formula  space group  case  method  remark  result  experimental value
NbW3S6Se2  P3m1, No. 156  -  DFT (LDA)  -  volume per atom 18 Å³/atom  -
gamma-Si3N4  Fd-3m  at 6 GPa  mBJ  -  calculated energy gap 4.8 eV  Si3N4 (c (cubic), Fd-3m) at ambient pressure: band gap = 4.8 eV
KCsClI  P4/mmm  -  DFT (r2SCAN)  -  calculated minimum direct band gap 4.580 eV  -
PbGeSSe  Pmc21, No. 26  -  DFT (PBEsol)  -  effective mass of electrons 0.22 m0  -
InGe2SbTe5  P3m1, No. 156  -  DFT (LDA)  doubtful: it includes the strain energy of another functional's geometry  formation enthalpy -0.1 eV/atom  -
hexagonal close-packed Ti  -  -  DFT (r2SCAN)  -  elastic stiffness constant C13 76.50 GPa; elastic stiffness constant C33 197.9 GPa; elastic stiffness constant C44 51.02 GPa; Poisson's ratio ν_H in the Hill approximation 0.308; v_L (polycrystal) 6.374 km/s; transverse elastic wave velocity in the polycrystal 3.356 km/s  C13 = 69 GPa (hcp), C33 = 180.7 GPa (hcp, single crystal, 298 K), C44 = 46.7 GPa (hcp), Poisson's ratio = 0.32 (α hcp), longitudinal speed of sound = 6.07 km/s (polycrystal, 295 K), transverse speed of sound = 3.125 km/s (polycrystal, 295 K)
LaY3N4  Cmmm, No. 65  (001) in-plane biaxial strain of -2%  DFT (PBEsol)  -  volume per atom 15 Å³/atom  -
In2AlN3  Cmc21, No. 36  (100) in-plane biaxial strain of -2.4%  DFT (PBEsol)  -  calculated energy gap 0.9 eV  -
Ga2AlAs3  I-4m2, No. 119  -  GW (G0W0@PBE)  -  calculated minimum direct band gap 1.392 eV  -
Rb2KFeF6  Fm-3m  -  PET-OMat-S (machine-learned potential)  -  volume per atom 18 Å³/atom  volume = 17.44 Å³/atom (293 K, diffraction)
SnGeS4  -  ultrathin sheet, -1% in-plane uniaxial strain perpendicular to the shortest lattice vector  DFT (PBE)  -  strain energy per atom 0.975 meV atom⁻¹; in-plane uniaxial stress (+ tensile, − compressive) -0.754 N/m  -
GaAlNAs  Cm, No. 8  58% unlike-species pairs, Cm ordering  PET-OMat-S (machine-learned potential)  -  total-energy difference E − E(ordered Pm) -0.228 meV atom⁻¹  -
GaAlPSb  Pmm2, No. 25  (010) in-plane biaxial strain of +2%  DFT (PBEsol)  without LO-TO splitting  highest Γ-point phonon frequency 386 cm⁻¹  -
AuSi2N3  Cmc21, No. 36  (100) in-plane biaxial strain of -1.2%  PET-OMat-S+D3(BJ) (machine-learned potential)  -  strain energy per atom 3.571 meV atom⁻¹; mean in-plane stress (negative in compression) -4.356 GPa  -
CsNbWO6  Imma, No. 74  biaxially strained by +4.5% in the (100) plane, cell otherwise fixed  DFT (r2SCAN)  -  effective mass of electrons 0.84 m0  -
PbZrO3  P4mm, No. 99  -  revPBE  -  calculated minimum direct band gap 2.762 eV  -
NaMgHBr2  Pmmm  -  DFT (PBE)  -  calculated energy gap 3.7 eV  -
Hf3Cu4As2  P-62m  -  PET-OMAD-S (machine-learned potential)  -  volume per atom 15 Å³/atom  -
ScNbO4  P21, No. 4  -  SevenNet-l3i5 (machine-learned potential)  -  isotropic shear modulus μ (Hill approximation) 83.86 GPa; polycrystalline Young's modulus (Hill) 218.7 GPa; Poisson's ratio ν_H in the Hill approximation 0.304; v_L (polycrystal) 7.760 km/s; transverse elastic wave velocity in the polycrystal 4.120 km/s; Debye temperature from elastic constants 610.7 K  -
Al2PAs  Cm, No. 8  at 3 GPa  DFT (PBEsol)  -  calculated energy gap 1.3 eV  -
greenockite (CdS)  -  -1.6% [11-20] uniaxial strain  DFT (PBEsol)  without LO-TO splitting  highest Γ-point phonon frequency 298 cm⁻¹  CdS (F-43m): highest zone-centre phonon = 246 cm⁻¹ (film, 4.1 nm, 100 K, in situ resonant Raman)
SnSi11  Cm, No. 8  -0.75% [001] uniaxial strain  DFT (PBE)  -  orientationally averaged effective hole mass (harmonic average) 0.212 m0; strain energy per atom 0.538 meV atom⁻¹; uniaxial stress (tension positive) -1.084 GPa  -
PtIrGeSi  P4mm, No. 99  -  PET-OMat-S (machine-learned potential)  -  elastic stiffness constant C44 86.88 GPa; Poisson's ratio ν_H in the Hill approximation 0.378  -
GeSe  -  ultrathin sheet, under an in-plane biaxial strain of +1.5%  DFT (PBE)  -  effective mass of electrons 0.22 m0  -
Re6Pb2MnO18  R-3m, No. 166  -  PBE+U  -  calculated lowest unoccupied minus highest occupied band energy on the Brillouin-zone sampling grid (can exceed the band gap, 0 if smaller than 0.1 eV) 0.00 eV  -
CsSnClI2  Pmmm  -0.5% uniaxial strain along [010]  hybrid DFT (HSE06)  -  calculated minimum direct band gap 2.448 eV  -
Ti2NbCN2  Amm2  +0.5% biaxial strain in the (100) plane  DFT (r2SCAN)  -  maximum distance from C to its first-shell neighbors 2.190 angstrom; lattice strain Δd/d_0 of the (100) planes -0.178 %  -
TaNb3As2Bi2  Pmm2, No. 25  +3% [001] uniaxial strain  WC  -  volume per atom 20 Å³/atom  -
GeSb2Se2Te2  -  ultrathin sheet  rVV10  without LO-TO splitting  highest Γ-point phonon frequency 185 cm⁻¹  -
Ga5AlP6  P3m1  on the lattice of Ga5AlAs6  HSE06@PBE  -  calculated energy gap 1.4 eV  -
Li2CrTe2  P-4m2, No. 115  -  PET-OMat-S (machine-learned potential)  -  isotropic shear modulus μ (Hill approximation) 6.68 GPa; polycrystalline Young's modulus (Hill) 18.21 GPa; elastic stiffness constant C11 37.10 GPa; elastic stiffness constant C12 12.42 GPa; elastic stiffness constant C13 17.06 GPa; elastic stiffness constant C33 31.76 GPa  -
RuNi3GeSi3  R3, No. 146  -  MACE-MPA-0 (machine-learned potential)  -  volume per atom 12 Å³/atom  -